First-principles data

compound; space group; system; lab value; theory; remark; result
tungstenite (tungsten disulfide); P6_3/mmc; -; volume 17.68 Å³/atom (diffraction); rev-vdW-DF2; -; volume 18.0 Å³/atom
PdCo3Si2; P-3m1; at 3 GPa; -; DFT (PBE); -; "lattice constant a 3.931 Å; lattice constant c 5.170 Å; density 8.144 g/cm³; mean distance to the nearest neighbour 2.370 Å; mean distance from the Co site to its first shell of neighbours 2.536 Å"
TiAl; P-6m2; +1% biaxial strain in the (0001) plane; -; MEAM (force field); -; lowest optical phonon at the zone centre (negative if imaginary) 235.3 cm⁻¹
Pt3Cd3Sn2; Pm; -; -; PET-OMAD-S (machine-learned potential); -; bulk modulus 92 GPa
ordered W0.5Mo0.5O3; P4mm; -0.8% uniaxial strain along [100]; -; MACE-MPA-0 (machine-learned potential); -; volume 14.5 Å³/atom
niobium diselenide (NbSe2); P6_3/mmc; -; volume 21.44 Å³/atom (diffraction); PBE+D3(BJ); -; volume 20.6 Å³/atom
ScGaO3; P63/mmc; +2% biaxial strain in the (0001) plane; -; DFT (PBEsol); -; strain normal to the (0001) plane -2.083 %
TaWS2Se2; Pm; -; -; DFT (PBEsol); -; density of states within about 0.4 eV of the Fermi level 0.345 states/eV per atom
BaSrZrPbO6; F-43m; -; -; DFT (PBEsol); doubtful; hole mass (harmonic mean over directions) 1.243 m_e
TlGaSSe; -; sheet; -; DFT (PBEsol); doubtful; ionization energy 6.69 eV
ordered In0.5Ga0.5S; P-6m2; -; -; DFT-LDA; -; formation energy -0.69 eV/atom
Sr2ZrHfO6; Fm-3m; -; -; DFT (PBE); -; volume 14.4 Å³/atom
Pb2HfTiO6; I4/m; -; -; PET-OMat-S (machine-learned potential); -; volume 13.3 Å³/atom
CaMg3H8; Immm; at 1.5 GPa; -; DFT (PBEsol); -; "lattice constant a 6.320 Å; lattice constant b 6.278 Å; lattice constant c 6.581 Å; density 1.540 g/cm³; mean distance to the nearest neighbour 1.936 Å; shortest distance from H to its first shell of neighbours 1.879 Å"
ZrPtS4; P-1; -; -; DFT-LDA; doubtful: it includes the strain energy of another functional's geometry; energy relative to the P2/m order -32.42 meV/atom
ordered Mg0.125Zn0.875O; R3m; -1% biaxial strain in the (10-10) plane; -; DFT (PBE); -; calculated smallest direct gap 0.777 eV
Hg2PbSnS4; Cmmm; -; -; DFT (PBEsol); -; density of states within about 0.2 eV of the Fermi level 0.244 states/eV per atom
KAgTe; P4/nmm; -; -; HSE03; -; calculated band gap 1.44 eV
PbHgS2; R3m; at 3 GPa; -; DFT-LDA; doubtful: the gap is so narrow that the bands may be crossed or inverted; calculated band gap 0.14 eV
paraelectric antimony sulfoiodide; -; +2.4% uniaxial strain along [010]; -; r2SCAN+rVV10; -; mean electron effective mass 0.36 m_e
ZrHfMo2Si4; Pmm2; -; -; r2SCAN meta-GGA; -; volume 16.5 Å³/atom
TiHfCN; P4/mmm; -; -; r2SCAN meta-GGA; -; elastic Debye temperature 687.4 K
ordered Sc0.6Al0.4N; C2/m; +1.5% uniaxial strain along [100]; -; DFT (PBEsol); -; "longest distance from Al to its first shell of neighbours 2.224 Å; mean transverse strain -0.249 %"
MnGa; Pm-3m; on the lattice of MnNi; -; r2SCAN meta-GGA; -; largest spin moment on one atom 3.038 μB